Relaxed structures from a DFT study of interstitial Mo in Sc2O3 (Ia-3)

They can include metastable forms and reference structures, such as a clean host or a free molecule. Learned potentials proposed many of the starting structures, and made any amorphous part.

A periodic cell (MoO48Sc32, charge +2), relaxed in HSE06:
81
Lattice="0 0 -9.8336 0 9.8336 0 9.8336 0 0" pbc="T T T"
O 3.526 1.295 -8.901
O 6.275 3.614 -8.927
O 1.43 6.204 -8.892
O 8.381 8.541 -8.82
O 8.893 1.429 -8.545
O 0.948 3.535 -8.535
O 3.632 3.991 -8.455
O 5.929 6.367 -8.54
O 3.954 8.443 -8.549
O 1.3 8.925 -8.474
O 6.201 0.961 -8.445
O 8.541 5.928 -8.379
Sc 4.88 2.45 -7.739
Sc 0.184 7.389 -7.729
Sc 2.8 0.028 -7.382
Sc 7.73 0.184 -7.359
Sc 7.019 4.73 -7.39
Sc 2.116 4.886 -7.367
Mo 7.376 7.374 -7.374
Sc 0.036 2.465 -7.011
Sc 4.731 7.359 -7.019
O 6.208 8.82 -6.37
O 1.284 0.923 -6.294
O 8.549 3.953 -6.305
O 3.615 5.822 -6.275
O 3.968 1.379 -6.215
O 5.857 3.485 -6.204
O 0.962 6.305 -6.2
O 8.821 8.382 -6.208
O 6.369 6.207 -5.929
O 3.485 8.545 -5.857
O 8.474 1.3 -5.822
O 1.39 3.619 -5.848
Sc 0.01 0.002 -4.887
Sc 4.887 0.009 -4.913
Sc 2.457 2.099 -4.912
Sc 7.382 2.8 -4.888
Sc 0.007 4.909 -4.908
Sc 4.913 4.887 -4.907
Sc 2.451 7.01 -4.879
Sc 7.361 7.729 -4.732
O 6.294 1.284 -3.992
O 3.54 3.622 -3.982
O 8.444 6.2 -3.953
O 1.381 8.534 -3.968
O 0.934 1.375 -3.622
O 8.902 3.524 -3.62
O 3.993 6.293 -3.632
O 5.824 8.473 -3.616
O 3.623 0.933 -3.54
O 6.215 3.968 -3.535
O 1.296 5.848 -3.525
O 8.545 8.891 -3.485
Sc 4.912 2.455 -2.816
Sc 0.029 7.367 -2.8
Sc 2.1 0.003 -2.457
Sc 2.816 4.911 -2.459
Sc 7.739 4.879 -2.465
Sc 7.01 0.036 -2.45
Sc 0.004 2.459 -2.099
Sc 4.887 7.382 -2.116
O 8.535 0.947 -1.38
O 1.294 3.982 -1.375
O 6.204 5.857 -1.43
O 3.62 8.901 -1.391
O 5.848 1.391 -1.295
O 3.982 3.54 -1.293
O 8.926 6.275 -1.3
O 0.923 8.454 -1.284
O 6.305 8.548 -0.962
O 1.376 1.293 -0.934
O 8.455 3.631 -0.924
O 3.535 6.214 -0.947
Sc 7.389 7.019 -0.183
Sc 0.004 0.028 -0.01
Sc 4.909 0.006 -0.007
Sc 7.368 2.115 -0.028
Sc 2.459 2.815 -0.004
Sc 0.028 4.905 -0.002
Sc 4.907 4.912 -0.028
Sc 2.466 7.738 -0.036

A periodic cell (MoO48Sc32, charge +6), relaxed in DD-RSH-CAM:
81
Lattice="0 0 -9.8336 0 9.8336 0 9.8336 0 0" pbc="T T T"
Sc 7.325 6.968 -9.819
O 6.295 3.64 -8.881
O 1.371 6.212 -8.856
O 3.1 1.331 -8.802
O 8.407 8.463 -8.847
Mo 1.169 1.168 -8.672
O 9.155 1.224 -8.606
O 1.234 9.154 -8.613
O 6.213 0.984 -8.47
O 1.038 3.096 -8.507
O 3.633 4.005 -8.494
O 5.866 6.314 -8.527
O 3.956 8.479 -8.515
O 8.554 5.795 -8.449
Sc 4.964 2.528 -7.666
Sc 9.755 7.253 -7.663
Sc 6.999 4.937 -7.359
Sc 2.174 4.964 -7.311
Sc 7.687 9.778 -7.322
Sc 3.067 9.686 -7.165
Sc 4.971 7.327 -6.994
Sc 9.686 2.675 -6.772
O 1.333 1.038 -6.743
O 3.632 5.845 -6.299
O 6.226 8.891 -6.298
O 4.007 1.345 -6.206
O 5.846 3.54 -6.208
O 8.48 4.084 -6.213
O 0.959 6.295 -6.199
O 8.898 8.458 -6.191
O 8.48 1.324 -5.885
O 6.306 6.217 -5.851
O 1.346 3.633 -5.834
O 3.627 8.48 -5.756
Sc 2.529 2.173 -4.876
Sc 7.328 2.845 -4.868
Sc 4.941 4.941 -4.898
Sc 9.832 4.975 -4.854
Sc 2.481 6.999 -4.902
Sc 7.367 7.698 -4.898
Sc 4.986 9.831 -4.864
Sc 9.748 9.792 -4.834
O 6.315 1.312 -3.974
O 3.541 3.631 -3.994
O 8.454 6.222 -3.95
O 1.39 8.553 -4.044
O 0.984 1.37 -3.627
O 8.891 3.541 -3.613
O 3.989 6.305 -3.622
O 5.889 8.453 -3.617
O 3.641 0.959 -3.545
O 6.217 3.988 -3.534
O 1.312 5.865 -3.525
O 8.563 8.908 -3.478
Sc 0.021 7.325 -2.871
Sc 4.938 2.48 -2.841
Sc 2.176 9.754 -2.586
Sc 6.968 0.02 -2.514
Sc 7.698 4.941 -2.473
Sc 2.846 4.971 -2.512
Sc 9.779 2.517 -2.153
Sc 4.941 7.366 -2.141
O 8.464 0.991 -1.433
O 4.084 3.626 -1.359
O 1.325 3.954 -1.359
O 6.222 5.889 -1.386
O 0.992 8.406 -1.375
O 3.649 8.898 -1.381
O 5.796 1.39 -1.286
O 8.909 6.361 -1.276
O 8.46 3.648 -0.942
O 3.541 6.226 -0.948
O 6.361 8.563 -0.931
O 1.227 1.233 -0.686
Sc 9.4 9.399 -0.439
Sc 2.675 3.065 -0.153
Sc 7.253 2.176 -0.085
Sc 9.794 5.005 -0.091
Sc 2.518 7.686 -0.061
Sc 4.975 4.985 -0.008
Sc 5.005 9.748 -0.047

A periodic cell (MoO48Sc32, charge +5, net moment 1 μB), relaxed in DD-RSH-CAM with forces of up to 0.11 eV/Å left:
81
Lattice="0 0 -9.8336 0 9.8336 0 9.8336 0 0" pbc="T T T"
Sc 7.331 6.97 -9.822
O 6.303 3.629 -8.885
O 1.377 6.201 -8.862
O 3.253 1.315 -8.843
O 8.382 8.455 -8.842
Mo 1.176 1.221 -8.662
O 9.08 1.264 -8.585
O 1.263 9.074 -8.583
O 6.213 0.974 -8.462
O 1.004 3.216 -8.525
O 3.647 4.022 -8.485
O 5.874 6.302 -8.528
O 3.993 8.442 -8.531
O 8.56 5.798 -8.444
Sc 4.946 2.502 -7.684
Sc 9.786 7.289 -7.68
Sc 6.994 4.934 -7.365
Sc 2.155 4.95 -7.322
Sc 7.697 9.793 -7.332
Sc 3.062 9.673 -7.244
Sc 4.97 7.325 -6.999
O 1.35 1.086 -6.773
Sc 9.652 2.692 -6.817
O 3.625 5.839 -6.298
O 6.229 8.889 -6.296
O 3.993 1.338 -6.205
O 5.838 3.531 -6.209
O 8.464 4.092 -6.202
O 0.954 6.296 -6.202
O 8.905 8.469 -6.195
O 8.484 1.333 -5.871
O 6.3 6.212 -5.85
O 1.327 3.63 -5.834
O 3.61 8.482 -5.787
Sc 2.525 2.169 -4.889
Sc 7.322 2.841 -4.866
Sc 4.933 4.933 -4.903
Sc 9.83 4.974 -4.854
Sc 2.477 7 -4.909
Sc 7.363 7.702 -4.904
Sc 4.971 9.828 -4.878
Sc 9.74 9.795 -4.833
O 6.309 1.304 -3.973
O 3.535 3.626 -3.994
O 1.385 8.554 -4.042
O 8.448 6.221 -3.947
O 0.983 1.368 -3.63
O 8.891 3.539 -3.607
O 3.984 6.305 -3.624
O 5.88 8.45 -3.618
O 3.635 0.955 -3.543
O 6.214 3.984 -3.532
O 1.307 5.87 -3.524
O 8.55 8.901 -3.502
Sc 0.009 7.328 -2.856
Sc 4.939 2.473 -2.835
Sc 2.165 9.755 -2.581
Sc 6.972 0.01 -2.499
Sc 7.705 4.933 -2.464
Sc 2.841 4.969 -2.503
Sc 9.787 2.511 -2.149
Sc 4.932 7.372 -2.13
O 8.491 0.964 -1.433
O 4.085 3.623 -1.356
O 1.334 3.943 -1.373
O 6.223 5.886 -1.389
O 0.971 8.419 -1.376
O 3.631 8.902 -1.384
O 5.82 1.393 -1.287
O 8.912 6.331 -1.273
O 8.464 3.632 -0.943
O 3.539 6.227 -0.946
O 6.333 8.559 -0.931
O 1.259 1.252 -0.668
Sc 9.446 9.431 -0.345
Sc 7.295 2.152 -0.056
Sc 2.689 3.056 -0.122
Sc 9.807 4.967 -0.062
Sc 4.978 4.983 -0.009
Sc 2.498 7.704 -0.043
Sc 4.97 9.783 -0.038

A periodic cell (MoO48Sc32, charge +4, net moment 2 μB), relaxed in DD-RSH-CAM with forces of up to 0.12 eV/Å left:
81
Lattice="0 0 -9.8336 0 9.8336 0 9.8336 0 0" pbc="T T T"
Sc 7.341 6.979 -9.829
O 6.3 3.623 -8.888
O 1.382 6.204 -8.869
O 8.399 8.482 -8.87
O 3.252 1.298 -8.822
Mo 1.178 1.23 -8.621
O 9.078 1.301 -8.577
O 6.21 0.971 -8.462
O 0.974 3.327 -8.532
O 3.635 4.002 -8.493
O 5.873 6.295 -8.533
O 4.002 8.436 -8.521
O 1.288 9.018 -8.545
O 8.556 5.82 -8.444
Sc 4.928 2.493 -7.693
Sc 9.807 7.32 -7.698
Sc 6.999 4.931 -7.372
Sc 2.142 4.941 -7.343
Sc 7.704 9.802 -7.343
Sc 3.031 9.651 -7.227
Sc 4.973 7.32 -6.999
Sc 9.684 2.691 -6.821
O 1.336 1.034 -6.651
O 3.627 5.835 -6.304
O 6.235 8.89 -6.298
O 4.002 1.326 -6.203
O 5.838 3.527 -6.214
O 8.471 4.086 -6.209
O 0.954 6.306 -6.208
O 8.903 8.47 -6.21
O 8.471 1.337 -5.878
O 6.305 6.208 -5.853
O 1.337 3.643 -5.825
O 3.623 8.47 -5.777
Sc 2.511 2.148 -4.908
Sc 7.329 2.837 -4.869
Sc 4.928 4.925 -4.909
Sc 9.829 4.976 -4.858
Sc 2.474 7 -4.908
Sc 7.373 7.71 -4.91
Sc 4.97 9.826 -4.875
Sc 9.776 9.807 -4.873
O 6.308 1.301 -3.967
O 3.534 3.62 -4
O 8.447 6.223 -3.951
O 1.392 8.561 -4.031
O 0.974 1.379 -3.646
O 8.892 3.54 -3.608
O 3.986 6.301 -3.627
O 5.884 8.446 -3.617
O 3.63 0.951 -3.539
O 6.212 3.981 -3.532
O 1.307 5.877 -3.533
O 8.556 8.909 -3.524
Sc 0.008 7.338 -2.857
Sc 4.93 2.47 -2.833
Sc 6.981 0.003 -2.492
Sc 7.713 4.928 -2.459
Sc 2.837 4.965 -2.504
Sc 2.145 9.793 -2.536
Sc 9.806 2.496 -2.133
Sc 4.928 7.372 -2.123
O 8.485 0.954 -1.428
O 4.054 3.607 -1.353
O 1.32 3.98 -1.397
O 6.22 5.879 -1.388
O 0.976 8.393 -1.373
O 3.626 8.905 -1.376
O 5.818 1.391 -1.284
O 8.906 6.319 -1.28
O 8.462 3.622 -0.939
O 3.542 6.225 -0.948
O 6.312 8.553 -0.931
O 1.283 1.271 -0.771
Sc 9.53 9.485 -0.33
Sc 7.303 2.142 -0.052
Sc 2.617 3.03 -0.137
Sc 4.963 4.965 -0.011
Sc 9.812 4.95 -0.039
Sc 2.493 7.707 -0.03
Sc 4.953 9.789 -0.03

A periodic cell (MoO48Sc32, charge +3, net moment 3 μB), relaxed in DD-RSH-CAM with forces of up to 0.15 eV/Å left:
81
Lattice="0 0 -9.8336 0 9.8336 0 9.8336 0 0" pbc="T T T"
O 3.35 1.294 -8.852
O 6.305 3.626 -8.889
O 1.384 6.204 -8.873
O 8.405 8.485 -8.878
Mo 1.23 1.229 -8.609
O 6.205 0.966 -8.456
O 8.995 1.31 -8.546
O 0.987 3.349 -8.545
O 3.636 3.997 -8.499
O 5.874 6.296 -8.538
O 3.992 8.435 -8.517
O 1.294 8.994 -8.528
O 8.556 5.825 -8.448
Sc 4.928 2.485 -7.709
Sc 9.815 7.331 -7.707
Sc 2.131 4.926 -7.355
Sc 7.006 4.929 -7.373
Sc 7.712 9.816 -7.351
Sc 3.004 9.683 -7.226
Sc 4.965 7.331 -7.006
Sc 9.683 2.613 -6.836
O 1.296 0.987 -6.489
O 3.622 5.836 -6.308
O 6.228 8.888 -6.295
O 3.999 1.34 -6.203
O 5.837 3.531 -6.217
O 8.477 4.058 -6.227
O 0.951 6.303 -6.214
O 8.904 8.467 -6.217
O 6.303 6.209 -5.857
O 8.435 1.322 -5.847
O 1.34 3.635 -5.841
O 3.613 8.477 -5.781
Sc 2.486 2.131 -4.912
Sc 7.333 2.833 -4.874
Sc 4.924 4.923 -4.916
Sc 9.828 4.96 -4.878
Sc 2.466 7.006 -4.911
Sc 7.38 7.719 -4.916
Sc 4.962 9.828 -4.879
Sc 9.811 9.821 -4.902
O 6.298 1.302 -3.966
O 3.532 3.622 -4.003
O 8.45 6.221 -3.959
O 1.392 8.556 -4.013
O 0.967 1.383 -3.635
O 8.889 3.545 -3.611
O 3.983 6.303 -3.63
O 5.88 8.448 -3.619
O 3.626 0.95 -3.535
O 6.21 3.983 -3.536
O 1.303 5.874 -3.543
O 8.554 8.903 -3.534
Sc 0.005 7.349 -2.851
Sc 4.93 2.466 -2.834
Sc 6.989 0.004 -2.491
Sc 7.721 4.924 -2.46
Sc 2.833 4.965 -2.507
Sc 2.133 9.814 -2.506
Sc 9.817 2.488 -2.129
Sc 4.925 7.378 -2.12
O 8.486 0.96 -1.435
O 4.058 3.612 -1.363
O 1.323 3.992 -1.405
O 6.222 5.88 -1.39
O 0.961 8.404 -1.354
O 3.623 8.903 -1.372
O 5.827 1.391 -1.284
O 8.905 6.305 -1.285
O 3.545 6.228 -0.951
O 8.468 3.621 -0.936
O 6.306 8.554 -0.936
O 1.311 1.293 -0.844
Sc 9.553 9.552 -0.286
Sc 2.614 3.003 -0.157
Sc 7.332 2.132 -0.025
Sc 9.822 4.937 -0.028
Sc 4.96 4.96 -0.012
Sc 7.35 6.988 -0.001
Sc 2.488 7.711 -0.023
Sc 4.938 9.811 -0.018

A periodic cell (MoO48Sc32, charge +2, net moment 2 μB), relaxed in DD-RSH-CAM:
81
Lattice="0 0 -9.8336 0 9.8336 0 9.8336 0 0" pbc="T T T"
O 3.545 1.293 -8.903
O 6.292 3.61 -8.922
O 1.44 6.194 -8.899
O 8.43 8.505 -8.837
O 8.9 1.4 -8.55
O 6.213 0.955 -8.454
O 0.959 3.53 -8.543
O 3.643 3.978 -8.465
O 5.946 6.355 -8.539
O 3.956 8.444 -8.547
O 1.318 8.908 -8.48
O 8.551 5.934 -8.429
Sc 4.903 2.447 -7.739
Sc 0.221 7.367 -7.749
Sc 2.807 0.031 -7.389
Sc 7.73 0.145 -7.377
Sc 7.038 4.754 -7.387
Sc 2.129 4.869 -7.375
Mo 7.385 7.367 -7.382
Sc 0.033 2.454 -7.024
Sc 4.715 7.365 -7.015
O 1.292 0.922 -6.299
O 8.556 3.945 -6.31
O 3.618 5.825 -6.284
O 6.218 8.799 -6.335
O 3.976 1.37 -6.221
O 5.869 3.499 -6.213
O 0.979 6.289 -6.216
O 8.824 8.379 -6.224
O 1.391 3.607 -5.861
O 6.34 6.228 -5.927
O 3.496 8.539 -5.865
O 8.477 1.289 -5.843
Sc 4.903 0.005 -4.917
Sc 2.466 2.097 -4.916
Sc 7.387 2.788 -4.905
Sc 0.01 4.902 -4.925
Sc 4.923 4.888 -4.915
Sc 2.454 7.003 -4.885
Sc 0.014 9.83 -4.905
Sc 7.36 7.719 -4.704
O 6.299 1.281 -3.991
O 3.553 3.615 -3.985
O 8.451 6.194 -3.958
O 1.382 8.524 -3.977
O 0.943 1.36 -3.63
O 8.905 3.519 -3.63
O 3.993 6.287 -3.634
O 5.837 8.472 -3.604
O 3.629 0.93 -3.55
O 6.225 3.959 -3.549
O 1.305 5.843 -3.542
O 8.547 8.879 -3.502
Sc 4.919 2.452 -2.819
Sc 0.044 7.359 -2.811
Sc 7.021 0.037 -2.45
Sc 2.823 4.902 -2.464
Sc 7.749 4.863 -2.48
Sc 2.112 9.831 -2.467
Sc 0.017 2.448 -2.111
Sc 4.891 7.375 -2.119
O 8.544 0.941 -1.381
O 1.306 3.97 -1.38
O 6.222 5.854 -1.429
O 3.63 8.891 -1.389
O 5.864 1.381 -1.299
O 3.992 3.541 -1.3
O 8.933 6.262 -1.326
O 0.943 8.446 -1.296
O 3.554 6.208 -0.954
O 6.319 8.539 -0.973
O 1.383 1.284 -0.946
O 8.47 3.619 -0.939
Sc 7.409 7.014 -0.226
Sc 0.012 0.013 -0.016
Sc 7.383 2.111 -0.025
Sc 2.469 2.803 -0.015
Sc 0.032 4.894 -0.013
Sc 4.922 4.904 -0.024
Sc 2.483 7.73 -0.046
Sc 4.926 9.831 -0.005

A periodic cell (MoO48Sc32, charge +1, net moment 1 μB), relaxed in DD-RSH-CAM:
81
Lattice="0 0 -9.8336 0 9.8336 0 9.8336 0 0" pbc="T T T"
Sc 4.917 9.831 -9.832
O 3.533 1.296 -8.896
O 6.277 3.598 -8.917
O 1.42 6.205 -8.892
O 8.452 8.532 -8.847
O 6.204 0.957 -8.452
O 8.894 1.419 -8.543
O 0.947 3.54 -8.536
O 3.626 3.978 -8.456
O 8.532 5.901 -8.451
O 5.902 6.297 -8.532
O 3.958 8.45 -8.544
O 1.317 8.916 -8.472
Sc 4.891 2.447 -7.734
Sc 0.147 7.384 -7.733
Sc 2.803 0.023 -7.378
Sc 7.732 0.147 -7.365
Sc 7.016 4.767 -7.385
Sc 2.113 4.892 -7.371
Mo 7.375 7.375 -7.374
Sc 0.025 2.468 -7.014
Sc 4.769 7.364 -7.016
O 1.289 0.937 -6.293
O 8.544 3.958 -6.297
O 3.599 5.832 -6.277
O 6.217 8.847 -6.298
O 3.969 1.374 -6.213
O 5.856 3.495 -6.205
O 0.958 6.298 -6.205
O 8.848 8.452 -6.217
O 1.383 3.619 -5.853
O 6.298 6.216 -5.902
O 3.496 8.543 -5.857
O 8.473 1.316 -5.832
Sc -0.001 0.001 -4.904
Sc 2.459 2.102 -4.91
Sc 7.378 2.802 -4.893
Sc 4.914 4.904 -4.917
Sc 9.832 4.917 -4.917
Sc 2.448 7.013 -4.89
Sc 4.905 9.832 -4.914
Sc 7.365 7.732 -4.769
O 6.294 1.289 -3.979
O 3.541 3.621 -3.977
O 8.451 6.204 -3.958
O 1.376 8.535 -3.969
O 0.938 1.376 -3.621
O 8.896 3.531 -3.619
O 3.98 6.293 -3.626
O 5.834 8.472 -3.599
O 3.621 0.938 -3.54
O 6.213 3.969 -3.54
O 1.297 5.854 -3.533
O 8.543 8.892 -3.496
Sc 4.911 2.458 -2.814
Sc 0.023 7.371 -2.802
Sc 2.102 0.005 -2.459
Sc 2.813 4.91 -2.457
Sc 7.736 4.89 -2.468
Sc 7.014 0.025 -2.447
Sc 0.005 2.457 -2.101
Sc 4.893 7.378 -2.113
O 8.536 0.946 -1.375
O 1.295 3.977 -1.375
O 6.206 5.856 -1.42
O 3.619 8.895 -1.383
O 5.853 1.383 -1.296
O 3.977 3.54 -1.295
O 8.916 6.277 -1.317
O 0.937 8.455 -1.289
O 6.299 8.543 -0.958
O 1.376 1.294 -0.939
O 8.455 3.626 -0.936
O 3.541 6.212 -0.947
Sc 7.385 7.016 -0.146
Sc 0.002 0.01 0.001
Sc 7.372 2.112 -0.022
Sc 2.457 2.813 -0.005
Sc 0.01 4.916 -0.001
Sc 4.917 4.914 -0.01
Sc 2.469 7.735 -0.026

A periodic cell (MoO48Sc32), relaxed in DD-RSH-CAM with forces of up to 0.18 eV/Å left:
81
Lattice="0 0 -9.8336 0 9.8336 0 9.8336 0 0" pbc="T T T"
Sc 4.926 4.912 -9.83
Sc 0.004 9.83 -9.824
Sc 4.928 9.821 -9.822
O 3.533 1.297 -8.894
O 6.287 3.594 -8.914
O 1.414 6.2 -8.893
O 8.496 8.526 -8.871
O 3.947 8.456 -8.552
O 6.198 0.968 -8.457
O 8.893 1.411 -8.549
O 0.945 3.535 -8.538
O 3.625 3.973 -8.453
O 8.525 5.88 -8.493
O 5.879 6.253 -8.526
O 1.321 8.914 -8.463
Sc 4.901 2.453 -7.735
Sc 0.106 7.36 -7.715
Sc 2.801 0.018 -7.378
Sc 7.715 0.103 -7.389
Sc 7.034 4.809 -7.36
Sc 2.114 4.896 -7.371
Mo 7.371 7.379 -7.378
Sc 0.015 2.461 -7.015
Sc 4.811 7.388 -7.034
O 1.291 0.942 -6.296
O 8.552 3.945 -6.292
O 3.596 5.835 -6.287
O 6.223 8.87 -6.253
O 3.971 1.379 -6.211
O 5.856 3.501 -6.2
O 0.97 6.292 -6.197
O 8.87 8.493 -6.223
O 1.383 3.618 -5.855
O 6.256 6.224 -5.88
O 3.503 8.548 -5.856
O 8.463 1.319 -5.836
Sc 9.823 0.001 -4.919
Sc 2.46 2.101 -4.912
Sc 7.378 2.802 -4.897
Sc 4.915 4.919 -4.927
Sc 9.821 4.928 -4.928
Sc 2.455 7.014 -4.901
Sc 4.918 9.823 -4.912
Sc 7.389 7.715 -4.81
O 6.297 1.291 -3.973
O 3.535 3.621 -3.975
O 1.381 8.538 -3.971
O 8.457 6.197 -3.945
O 0.94 1.38 -3.621
O 8.895 3.532 -3.618
O 3.974 6.295 -3.625
O 5.836 8.462 -3.595
O 3.621 0.941 -3.534
O 6.211 3.971 -3.535
O 1.298 5.854 -3.532
O 8.549 8.893 -3.502
Sc 4.913 2.459 -2.814
Sc 0.018 7.371 -2.801
Sc 2.102 0.003 -2.46
Sc 7.014 0.014 -2.454
Sc 2.814 4.911 -2.456
Sc 7.734 4.9 -2.461
Sc 0.003 2.455 -2.101
Sc 4.897 7.378 -2.114
O 8.538 0.944 -1.38
O 1.294 3.975 -1.38
O 6.2 5.856 -1.413
O 3.618 8.893 -1.383
O 5.855 1.383 -1.297
O 3.975 3.534 -1.295
O 8.913 6.286 -1.32
O 0.942 8.452 -1.291
O 6.292 8.551 -0.969
O 1.382 1.295 -0.941
O 8.453 3.624 -0.942
O 3.535 6.21 -0.944
Sc 7.36 7.033 -0.104
Sc 7.371 2.114 -0.018
Sc 2.456 2.813 -0.003
Sc 9.829 4.926 -0.001
Sc 2.462 7.734 -0.015

A periodic cell (MoO48Sc32, charge +2), relaxed in DD-RSH-CAM:
81
Lattice="0 0 -9.8336 0 9.8336 0 9.8336 0 0" pbc="T T T"
O 3.532 1.296 -8.897
O 6.274 3.612 -8.92
O 1.421 6.207 -8.891
O 8.388 8.535 -8.82
O 8.892 1.419 -8.542
O 0.949 3.542 -8.533
O 3.629 3.984 -8.459
O 5.93 6.36 -8.534
O 3.952 8.447 -8.542
O 1.302 8.918 -8.475
O 6.206 0.962 -8.449
O 8.535 5.928 -8.387
Sc 4.883 2.447 -7.736
Sc 0.181 7.386 -7.732
Sc 2.798 0.028 -7.38
Sc 7.732 0.181 -7.362
Sc 7.016 4.733 -7.388
Sc 2.117 4.887 -7.369
Mo 7.376 7.374 -7.374
Sc 0.033 2.468 -7.013
Sc 4.734 7.361 -7.016
O 6.214 8.819 -6.362
O 1.286 0.93 -6.29
O 8.543 3.952 -6.301
O 3.613 5.829 -6.274
O 3.967 1.373 -6.216
O 5.858 3.494 -6.207
O 0.963 6.301 -6.206
O 8.82 8.389 -6.214
O 1.384 3.619 -5.852
O 6.362 6.213 -5.93
O 3.495 8.542 -5.859
O 8.476 1.302 -5.83
Sc 0.01 0.005 -4.888
Sc 4.889 0.009 -4.909
Sc 2.458 2.103 -4.913
Sc 7.38 2.799 -4.888
Sc 0.005 4.91 -4.91
Sc 4.91 4.889 -4.907
Sc 2.449 7.012 -4.882
Sc 7.363 7.731 -4.735
O 6.291 1.286 -3.986
O 3.545 3.62 -3.977
O 8.448 6.206 -3.952
O 1.375 8.532 -3.967
O 0.938 1.371 -3.62
O 8.898 3.53 -3.619
O 3.987 6.289 -3.629
O 5.831 8.475 -3.613
O 3.621 0.937 -3.544
O 6.216 3.967 -3.542
O 1.297 5.852 -3.531
O 8.541 8.89 -3.494
Sc 4.913 2.457 -2.813
Sc 0.028 7.369 -2.799
Sc 2.103 0.002 -2.458
Sc 2.812 4.912 -2.458
Sc 7.737 4.881 -2.467
Sc 7.012 0.033 -2.447
Sc 0.003 2.458 -2.102
Sc 4.888 7.38 -2.117
O 8.533 0.948 -1.374
O 1.296 3.978 -1.371
O 6.207 5.858 -1.421
O 3.619 8.896 -1.385
O 5.852 1.385 -1.296
O 3.978 3.544 -1.295
O 8.919 6.274 -1.302
O 0.93 8.458 -1.287
O 6.302 8.541 -0.963
O 1.372 1.295 -0.938
O 8.458 3.629 -0.93
O 3.542 6.215 -0.948
Sc 7.387 7.016 -0.18
Sc 0.007 0.027 -0.01
Sc 4.91 0.004 -0.006
Sc 7.37 2.116 -0.027
Sc 2.458 2.812 -0.003
Sc 0.026 4.905 -0.006
Sc 4.907 4.909 -0.026
Sc 2.468 7.736 -0.034

A periodic cell (MoO48Sc32, charge +3, net moment 3 μB), relaxed in HSE06 with forces of up to 0.17 eV/Å left:
81
Lattice="0 0 -9.8336 0 9.8336 0 9.8336 0 0" pbc="T T T"
O 6.224 3.554 -8.982
O 3.525 1.284 -8.905
O 1.406 6.231 -8.91
O 8.489 8.548 -8.916
O 5.836 6.256 -8.554
O 8.887 1.386 -8.545
O 0.928 3.541 -8.544
O 3.609 3.971 -8.456
O 4.002 8.434 -8.543
O 1.357 8.976 -8.527
O 6.208 0.91 -8.442
O 8.545 5.894 -8.263
Sc 0.155 7.527 -7.921
Sc 4.867 2.409 -7.754
Sc 6.83 4.756 -7.533
Sc 2.83 0.004 -7.384
Sc 7.705 0.002 -7.401
Sc 2.123 4.896 -7.404
Sc 0.019 2.412 -7.048
Sc 4.909 7.394 -7.046
O 1.275 0.9 -6.315
O 3.633 5.875 -6.306
O 6.197 8.908 -6.262
O 3.962 1.378 -6.218
O 5.84 3.505 -6.238
O 8.546 4.072 -6.236
O 0.84 6.232 -6.204
O 8.851 8.258 -6.207
Mo 8.607 6.139 -6.145
O 8.445 1.278 -5.882
O 1.437 3.566 -5.879
O 6.489 6.2 -5.898
O 3.525 8.539 -5.865
Sc 0.01 0.014 -4.895
Sc 4.874 0.038 -4.911
Sc 2.484 2.063 -4.924
Sc 7.346 2.788 -4.902
Sc 4.896 4.889 -4.908
Sc 2.501 7.043 -4.897
Sc 7.219 7.916 -4.761
Sc 0.286 4.626 -4.631
O 8.514 6.198 -4.078
O 6.294 1.303 -3.975
O 3.519 3.636 -3.994
O 1.371 8.538 -3.99
O 0.925 1.391 -3.642
O 8.872 3.473 -3.572
O 4.011 6.307 -3.642
O 5.769 8.521 -3.56
O 3.614 0.956 -3.528
O 6.207 3.984 -3.547
O 1.345 5.874 -3.481
O 8.513 8.905 -3.51
Sc 4.908 2.458 -2.807
Sc 0.016 7.4 -2.794
Sc 2.112 0.003 -2.464
Sc 6.997 0.044 -2.414
Sc 2.847 4.916 -2.434
Sc 7.703 4.891 -2.417
Sc 9.829 2.425 -2.068
Sc 4.907 7.377 -2.087
O 8.533 0.948 -1.385
O 1.276 3.985 -1.397
O 6.205 5.857 -1.394
O 3.627 8.898 -1.393
O 5.846 1.388 -1.291
O 3.956 3.522 -1.303
O 8.87 6.3 -1.286
O 0.942 8.451 -1.308
O 1.392 1.297 -0.96
O 3.533 6.21 -0.955
O 8.437 3.635 -0.908
O 6.31 8.536 -0.916
Sc 0.006 0.038 -0.045
Sc 4.911 0.001 -0.007
Sc 7.368 2.08 -0.011
Sc 2.455 2.8 -0.007
Sc 0.021 4.901 -0.021
Sc 4.874 4.905 -0.043
Sc 7.35 7.038 -0.01
Sc 2.503 7.747 -0.05
